Calculated properties

| crystal | space group | system | theory | remark | result | observed |
|---|---|---|---|---|---|---|
| cubic perovskite CsCdF3 | Pm-3m | Ba substituting for Cs, 1 in 8 | PBE+D3(BJ) | - | calculated maximum bandgap in the neighbourhood of the Fermi energy 3.184 eV; calculated energy separation between the highest filled and lowest empty states 0.000 eV | - |
| GaAl5As6 | Pmm2 | Se substituting for As (site 3 of 4), 1 in 24 | PBEsol | doubtful | substitution energy E_sub 0.23 eV | - |
| orthorhombic ordered In0.75Ga0.25P | Amm2 | neutral V(P) center (next to 1 Ga and 3 In), pure-element reservoirs, 32-atom supercell | PET-OMAD-S (machine-learned potential) | - | energy of formation 2.07 eV | - |
| monoclinic LaLuTa2O8 (lanthanum lutetium tantalum oxide) | P2 | - | LAK | doubtful: it includes the strain energy of another functional's geometry | formation energy from the elements -3.61 eV atom⁻¹ | - |
| hexagonal molybdenum mononitride | P63/mmc | Mn(Mo) center (site 1 of 2), substitution level 1/16 | MACE-MPA-0 (machine-learned potential) | - | substitution energy E_sub 0.11 eV | - |
| rhombohedral InSbTe3 | R3m | - | PBE+D3(BJ) | - | unit cell dimension a 4.264 Å; lattice parameter c 29.09 Å; calculated density 6.735 g/cc; average nearest-neighbor distance ⟨dNN⟩ 2.976 Å; average spacing between neighboring layers 9.696 Å | - |
| L10 FeNi | - | neutral B(i) center, 32-atom supercell, Fe-rich conditions | r2SCAN | doubtful: it includes the strain energy of another functional's geometry | energy of formation 1.15 eV | - |
| MnWO4 | P2/c | - | PBEsol | - | unit cell dimension a 4.733 Å; cell length b 5.712 Å; lattice parameter c 4.983 Å; calculated density 7.466 g/cc; average nearest-neighbor distance ⟨dNN⟩ 1.897 Å; cell angle beta (conventional cell) 91.17 degrees | a = 4.83, b = 5.76, c = 4.994 Å (X-ray diffraction, on the paper's own axes), density 7.12 g/cm³ (huebnerite, specific gravity) |
| trigonal ordered Cd0.5Zn0.5S | P3m1 | - | PBE | - | formation energy from the elements -0.74 eV atom⁻¹ | - |
| α-NaFeO2-type potassium bismuth sulfide | - | - | r2SCAN | - | unit cell dimension a 4.128 Å; lattice parameter c 22.20 Å; calculated density 4.749 g/cc; average nearest-neighbor distance ⟨dNN⟩ 2.940 Å; shortest interatomic distance 2.854 Å | a = 4.13, c = 22.095 Å (293 K, synchrotron powder diffraction) |
| bcc barium | - | - | PBE | - | unit cell dimension a 5.019 Å; calculated density 3.608 g/cc; average nearest-neighbor distance ⟨dNN⟩ 4.346 Å; average distance between Ba and its 8 nearest neighbours 4.346 Å | a = 5.025 Å (293 K), density 3594 kg/m³ (bcc) |
| scheelite strontium tungstate | I41/a | Mo(W) center, substitution level 1/4 | HSEsol | - | calculated maximum bandgap in the neighbourhood of the Fermi energy 5.446 eV; calculated energy separation between the highest filled and lowest empty states 5.446 eV | - |
| hexagonal Nb3CN2 | P-6m2 | neutral N(C) center, pure-element reservoirs, 24-atom supercell | rev-vdW-DF2 | doubtful: it includes the strain energy of another functional's geometry | energy of formation -2.17 eV | - |
| PdSe2 | Pa-3 | (010) surface, 6.3 Å film | r2SCAN | - | conduction band minimum below the vacuum level 5.06 eV | PdSe2 (Pbca): electron affinity 4.35 eV (nanostructure, 10.5 nm thick nanosheet) |
| cubic zirconium oxysulfide | - | (001) surface, film thickness 11.4 Å | revPBE | doubtful: it includes the strain energy of another functional's geometry | γ_surf 1.30 J/m^2 | - |
| Rh2O3(II)-type alumina | - | (100) surface, film thickness 7.1 Å | HSE06 | - | calculated band-gap energy 5.59 eV | bulk Al2O3 (α, R-3c): band gap 8.8 eV (300 K) |
| NbWS4 (niobium tungsten sulfide) | - | sheet | PBEsol | - | N(E) within ~0.4 eV of EF 0.434 states/eV per atom | - |
| orthorhombic TiGeSi | Fdd2 | (100) surface, film thickness 3.7 Å | PBE | - | average nearest-neighbor distance ⟨dNN⟩ 2.506 Å; slab thickness between the outermost nuclei 2.883 Å; shortest interatomic distance 2.473 Å | - |
| trigonal Pb3S2Se | P-3m1 | - | PBE | doubtful: the gap is so narrow that the bands may be inverted | electron effective mass m* 0.12 m_0 | - |
| In4AlP3As2 | R3m | (11-20) surface, 4.1 Å film | PBE | - | conduction band minimum below the vacuum level 3.41 eV | - |
| hexagonal ordered Ta0.5Nb0.5C | P-6m2 | neutral V(C) center (next to 2 Nb and 3 Ta), 48-atom host supercell | LDA | - | N(E) within ~0.4 eV of EF 0.367 states/eV per atom | - |
| monoclinic ordered GaAs0.8Sb0.2 | Cm | - | PET-OMAD-S+D3(BJ) (machine-learned potential) | without LO-TO splitting | maximum zone-center phonon frequency (no LO-TO splitting) 267 cm^-1 | - |
| Ga5As2Sb3 | - | (100) film, about 8 Å thick ({110} on the underlying cubic axes), with N for the outermost As | LDA | - | calculated band-gap energy 0.77 eV | - |
| Janus SnSSe | - | sheet, 1-layer slab | PBE+D3(BJ) | doubtful | IP 6.28 eV | - |
| tetragonal intermetallic Ni2MnGa | I4/mmm | (100) surface, film thickness 7.5 Å | LDA | - | N(E) within ~0.2 eV of EF 0.777 states/eV per atom; spin polarisation near the Fermi level -14.16 %; maximum local spin moment 3.688 Bohr magnetons | - |
| TiNbO4 | Pc | - | PET-OMat-S (machine-learned potential) | - | average volume per atom 11.6 Å^3/atom | - |
| SnGeSi | Cm | - | LDA | - | formation energy from the elements 0.08 eV atom⁻¹ | - |
| orthorhombic antimony selenide | Pnma | sheet, 1-layer slab | LDA | - | conduction band minimum below the vacuum level 4.57 eV | Sb2Se3 (Pnma): electron affinity 4.15 eV |
| tetragonal Ca2ZnN2 (calcium zinc nitride) | I4/mmm | (110) surface, film thickness 10.0 Å | LDA | - | calculated lowest direct band-gap energy E_dir 1.048 eV | bulk Ca2ZnN2 (crystalline Ca2ZnN2, I4/mmm): smallest direct gap 1.9 eV (powder) |
| Pt | Fm-3m | neutral Pt vacancy, 27-atom cell, from the pure elements | PBEsol | doubtful | energy of formation 0.92 eV | Pt (fcc, Fm-3m): vacancy formation energy 1.51 eV (monovacancy, quenching) |
| orthorhombic Fe3CoB2 (iron cobalt boride) | Fmm2 | (110) surface, film thickness 5.3 Å | LDA | - | γ_surf 3.45 J/m^2 | - |
| C54 TiSi2 | Fddd | - | MS2 | - | N(E) within ~0.4 eV of EF 0.340 states/eV per atom | - |